Simulation summary

Task: estimate the TASK result for trigonal Ga1 In1 O2 (P3m1).
Answer: theoretical band gap E_g 1.08 eV

Task: estimate the HLE17 result for β-tellurium trioxide (+1.2% (0001) biaxial strain).
Answer: theoretical band gap E_g 1.52 eV
In the lab, unstrained TeO3 (VF3-type rhombohedral (phase I, beta-TeO3), R-3c) shows a band gap of 3.25 eV (powder).